Crystal, Symmetry, System, Functional, Remark, Result, experiment
monoclinic MgScGaSnN4, Pm, biaxially strained by +3.6% in the (100) plane, DFT (PBE), -, average volume per atom 14.2 Å³ per atom, -
rhombohedral GaAlO3, R3c, -, SevenNet-0 (machine-learned potential), -, formation energy per atom -2.45 eV/atom, -
orthorhombic NaTa3O8, Pmmn, -2.4% [010] uniaxial strain, SevenNet-0+D3(BJ) (machine-learned potential), -, average volume per atom 14.2 Å³ per atom, unstrained NaTa3O8 (Ibam): volume 11.05 Å³/atom (diffraction)
zinc-blende CdS, F-43m, -, PBE0, -, theoretical E_g^dir 2.719 eV, "band gap 2.42 eV (sphalerite, 298 K)"
Ga4TeSe2S, R3m, "+2.4% biaxial strain in the (0001) plane, other dimensions held", PBE+D3, -, electron band mass 0.11 m₀, -
HfMoTi2O8, P422, -, hybrid DFT (HSE06), "doubtful: the step to a band edge, which was taken from another method's bands, may not hold here", theoretical E_g 1.72 eV, -
tetragonal Ca2ZrTiO6, P4/mmm, -, DFT (PBE), -, second-order elastic constant C33 322.1 GPa; second-order elastic constant C44 75.13 GPa, -
Au2PbSb2, Cmcm, -, DFT (PBE), -, formation energy per atom 0.15 eV/atom, -
HfZrAs2P2, Pm, +2.4% uniaxial strain along [100], SCAN, -, density of electronic states g(E) within roughly 0.4 eV on either side of the Fermi level 0.142 states/eV per atom, -
tetragonal SrCaRu2O6, I-42m, "uniaxial strain ∥ [110]: +3%, transverse dimensions constant", DFT (PBEsol), -, net magnetic moment μ 0.30 Bohr magnetons per atom, -
rhombohedral HfCoGe2Si2, R3m, biaxially strained by -1% in the (11-20) plane, AM05, -, density of electronic states g(E) within roughly 0.2 eV on either side of the Fermi level 0.266 states/eV per atom; strain energy E_s 2.484 meV/atom; half-trace of the in-plane stress tensor (compression negative) -2.532 GPa, -
zinc-blende SiGe, F-43m, -, WC, -, theoretical E_g 0.47 eV, "Si0.5Ge0.5 (alloy, amorphous): optical gap 1.45 eV (film, hydrogenated a-Si,Ge:H, about 50 at.% Ge, glow discharge, Tauc plot)"